Calculated properties

According to rSCAN, MgZrO<sub>3</sub> (R3c, #161) has a calculated bandgap of 5.4 eV.

According to HSE06, Na<sub>2</sub>AgCl<sub>3</sub>(110) surface (I4/mmm, #139) (film thickness 11.1 Å) has a calculated bandgap of 3.9 eV.

According to PET-MAD-S 1.6 (machine-learned potential), Ag2HgGeS2Se2 (Fmm2) has a G<sub>VRH</sub> of 14.44 GPa, a Young's modulus (Voigt–Reuss–Hill average) of 39.55 GPa, an isotropic Poisson ratio (VRH) of 0.370, a polycrystalline longitudinal elastic wave velocity v<sub>l</sub> of 3.431 km s⁻¹, a transverse acoustic velocity v<sub>T</sub> in polycrystalline form of 1.560 km s⁻¹ and a Debye temperature from elastic constants of 179.3 K.

At the PBEsol level, neutral V<sub>Al</sub> (site 2 of 2) in Sc<sub>12</sub>GaAl<sub>3</sub> (P4/mmm, #123) (32-atom simulation cell, with respect to the elemental phases) shows a formation energy E<sub>f</sub> of 3.6 eV.

At the sX-LDA level, Pb<sub>2</sub>Sn<sub>2</sub>SSe<sub>3</sub>(110) surface (P4mm, #99) (film thickness 9.0 Å) shows a CBM depth below vacuum of 3.8 eV.

According to MACE-MPA-0 (machine-learned potential), CrPd<sub>8</sub> (I4/mmm, #139) has a formation enthalpy of 0.0 eV atom⁻¹.

According to r2SCAN+rVV10, Al<sub>In</sub> (site 1 of 2) in CdIn<sub>2</sub>S<sub>2</sub>Se<sub>2</sub> (C2, #5) (substituted fraction x = 1/10) has an energy of substitution of -1.1 eV.

At the PET-MAD-S 1.6 (machine-learned potential) level, PbGe3Si14C2 (Pm) shows a transverse acoustic velocity v<sub>T</sub> in polycrystalline form of 3.756 km s⁻¹ and a Debye temperature from elastic constants of 461.5 K.

According to PBEsol+DMFT, W<sub>Mo</sub> in MoVSe<sub>2</sub>Te<sub>2</sub> (P3m1, #156) (substituted fraction x = 1/4) has a maximum PM-phase persistent d-shell moment of 0.724 μB and a largest instantaneous d-electron local moment of 1.961 μB.

At the PET-MAD-S 1.6 (machine-learned potential) level, BeZnCd<sub>4</sub>Te<sub>6</sub> (Cm, #8) shows a mean atomic volume of 31 Å³ per atom.

According to LDA, Ba<sub>2</sub>CaUO<sub>6</sub> (P2<sub>1</sub>/c, #14) has a mean atomic volume of 16 Å³ per atom.

At the r2SCAN level, Si<sub>C</sub> in Hf<sub>2</sub>Ti<sub>2</sub>CN<sub>3</sub> (P4/mmm, #123) (substituted fraction x = 1/4) shows an energy of substitution of 4.0 eV.

At the r2SCAN+rVV10 level, NiBaO2 (P3121, no. 152) shows an effective mass of electrons of 0.76 mₑ.

According to r2SCAN, Sr<sub>3</sub>Au<sub>4</sub>Al<sub>2</sub>(010) surface (C2/m, #12) (film thickness 6.9 Å) has a near-Fermi-level density of states (DOS, window half-width ≈ 0.2 eV) of 0.576 states/eV per atom.

At the HSE06 level, a (11-20) thin film of GdB<sub>2</sub> (thickness ≈ 8 Å, Sc substituted for the outermost Gd) shows a calculated bandgap of 0.0 eV.

At the WC level, neutral V<sub>Ge</sub> (site 2 of 2) in Mg<sub>2</sub>Ge (P31m, #157) (periodic cell with 27 atoms) shows a near-Fermi-level density of states (DOS, window half-width ≈ 0.4 eV) of 0.276 states/eV per atom.

According to PBEsol, CaTaIr(101) surface (P4/nmm, #129) (film thickness 11.2 Å) has a workfunction of 3.9 eV.

According to SevenNet-l3i5 (machine-learned potential), P substituting for Cu in chalcopyrite CuAlS2 (I-42d) (1 in 8) has an energy of substitution of 2.9 eV.

According to PBEsol, Al substituting for Si in TiRuSi (Pnma) (1 in 8) has a near-Fermi-level density of states (DOS, window half-width ≈ 0.4 eV) of 0.592 states/eV per atom.

According to PBEsol+D3, Hg<sub>4</sub>ZnSe<sub>2</sub>Te<sub>3</sub>(100) surface (Imm2, #44) (film thickness 8.9 Å) (remark: doubtful: it includes the strain energy of another functional's geometry) has a surface energy γ of 0.4 J/m².

According to mBEEF, Zr<sub>Ti</sub> (site 2 of 2) in Ti<sub>4</sub>GaC<sub>2</sub>Se (P-6m2, #187) (substituted fraction x = 1/16) has a near-Fermi-level density of states (DOS, window half-width ≈ 0.4 eV) of 0.325 states/eV per atom.

At the r2SCAN level, Mn<sub>2</sub>Fe<sub>5</sub>Co(11-20) surface (R3m, #160) (film thickness 6.0 Å) (remark: doubtful) shows a surface energy γ of -0.1 J/m².

At the HSE06 level, the (010) surface of Ga2O3 (Pbcn) (5.0 Å film) shows a surface energy γ of 1.5 J/m².

At the HSE06 level, Hf substituting for V in B-V2O5 (C2/c) (12.5% Hf) shows a calculated widest band gap in the vicinity of the Fermi level of 2.745 eV and a calculated energy of the lowest unoccupied state relative to the highest occupied state of 0.000 eV. Experimentally, undoped V2O5 (orthorhombic alpha-V2O5, Pmmn) has an optical gap of 2.47 eV (powder, UV-Vis absorption).